With LDA, we obtain for calcite CaCO3 (space group R-3c) (at 16 GPa) an atomic volume of 10.0 Å3/atom. Measurements on CaCO3 (R-3c) at ambient pressure find a volume of 12.23 Å³/atom (298 K, diffraction).

With LDA, we obtain for tetragonal KMg4As3 (space group P4/mmm, No. 123) an atomic volume of 23.9 Å3/atom.

With PBEsol, we obtain for Y2ScAlN4 (space group Pmmm) an atomic volume of 12.4 Å3/atom.

With LDA, we obtain for cubic LiCu2Si (space group Fm-3m, No. 225) (at 10 GPa) an atomic volume of 10.3 Å3/atom. In the lab, LiCu2Si (Fm-3m) at ambient pressure shows a volume of 12.04 Å³/atom (diffraction).

Calculations on tetragonal magnesium orthogermanate (Mg2GeO4) (space group I-42m, No. 121) with rigid-ion Morse (force field) (remark: doubtful: it relaxed to a cell whose proportions differ from the given one's by over 8%) yield an atomic volume of 13.5 Å3/atom. Measurements on Mg2GeO4 (Fd-3m) find a volume of 10.01 Å³/atom (diffraction).

With mBEEF, we obtain for tetragonal Be2ZnCdSe4 (space group I-4, No. 82) an atomic volume of 21.1 Å3/atom.

With PBEsol, we obtain for BiAsTe3 (space group P21/m) an atomic volume of 31.9 Å3/atom.

Calculations on orthorhombic YRh2Al2 (space group Fmmm, No. 69) with r²SCAN yield an atomic volume of 17.8 Å3/atom.

Calculations on trigonal LaYCu2Ga2 (space group P-3m1, No. 164) with vdW-DF2 yield an atomic volume of 22.6 Å3/atom.

Calculations on α-silver aluminate (-0.75% biaxial strain in the (10-10) plane) with PET-MAD-S 1.6 (machine-learned potential) yield an atomic volume of 10.9 Å3/atom. In the lab, unstrained AgAlO2 (P63/mmc) shows a volume of 11.09 Å³/atom (diffraction).

Calculations on trigonal Mg3ZnSn2O8 (space group P-3m1, No. 164) with r2SCAN+rVV10 yield an atomic volume of 11.9 Å3/atom.

Calculations on rhombohedral NaICl6 (space group R-3, No. 148) with vdW-DF-C09 yield an atomic volume of 25.2 Å3/atom.

Calculations on monoclinic K2CdPbO4 (space group P2/m, No. 10) with SevenNet-l3i5 (machine-learned potential) yield an atomic volume of 16.2 Å3/atom.

With r²SCAN, we obtain for orthorhombic Ag2GeTe2S (space group Cmc2_1, No. 36) (at 3 GPa) an atomic volume of 26.4 Å3/atom.

Calculations on trigonal BaCaOsO6 (space group P3, No. 143) with MACE-MPA-0 (machine-learned potential) yield an atomic volume of 13.9 Å3/atom.

Calculations on tetragonal BeZnSe2 (space group P-4m2, No. 115) with CHGNet 0.3.0 (machine-learned potential) yield an atomic volume of 20.0 Å3/atom.

With r2SCAN+D3(BJ), we obtain for monoclinic HfZrSe2Te2 (space group C2/m, No. 12) (-1.6% biaxial strain in the (100) plane) an atomic volume of 27.9 Å3/atom.

Calculations on Al3PAs2 (space group Pmm2) with GFN1-xTB (tight binding) yield an atomic volume of 21.5 Å3/atom.

With PBEsol, we obtain for monoclinic Rb2ZnCdOSe2 (space group Cm, No. 8) an atomic volume of 25.0 Å3/atom.

With r²SCAN, we obtain for CoIrAg (space group I4mm) an atomic volume of 14.4 Å3/atom.

Calculations on tetragonal Ti3PdAg2 (space group P4/mmm, No. 123) with PBEsol yield an atomic volume of 15.9 Å3/atom.

Calculations on rhombohedral BaB2GeO6 (space group R-3, No. 148) (-1.5% uniaxial strain along [0001]) with r2SCAN+D3(BJ) yield an atomic volume of 11.5 Å3/atom.

Calculations on orthorhombic Hf2ZrAlC4 (space group Pmmm, No. 47) with HSE06 yield an atomic volume of 12.1 Å3/atom.

With HSE06, we obtain for orthorhombic MgCd3O4 (space group Cmmm, No. 65) an atomic volume of 12.2 Å3/atom.

Calculations on trigonal In3PAsSb (space group P3m1, No. 156) with PET-MAD-S 1.6 (machine-learned potential) yield an atomic volume of 29.5 Å3/atom.

With r2SCAN+D3(BJ), we obtain for alpha-Bi2SeO5 (+1.6% uniaxial strain along [001]) an atomic volume of 15.9 Å3/atom. In the lab, unstrained Bi2SeO5 (Aem2) shows a volume of 15.91 Å³/atom (293 K, diffraction).

Calculations on tetragonal MgMnCo2 (space group P4/mmm, No. 123) with HSE03 (remark: doubtful: it relaxed to a cell whose proportions differ from the given one's by over 8%) yield an atomic volume of 15.4 Å3/atom.

With optB88-vdW, we obtain for orthorhombic AuAlS2 (space group Pccm, No. 49) an atomic volume of 22.8 Å3/atom.

With AM05, we obtain for Li2SnGeSe2S2 (space group Fmm2) an atomic volume of 21.9 Å3/atom.

With SevenNet-0+D3(BJ) (machine-learned potential), we obtain for rhombohedral molybdenum dioxide (MoO2) (space group R3m, No. 160) an atomic volume of 11.9 Å3/atom. Experiment gives MoO2 (P21/c) a volume of 10.83 Å³/atom (diffraction).

With SOGGA, we obtain for orthorhombic MnCo (space group Pmma, No. 51) (at 2 GPa) an atomic volume of 9.8 Å3/atom.

With PET-OMAD-S (machine-learned potential), we obtain for monoclinic Sr2TlInCl2Br4 (space group Pm, No. 6) an atomic volume of 33.0 Å3/atom.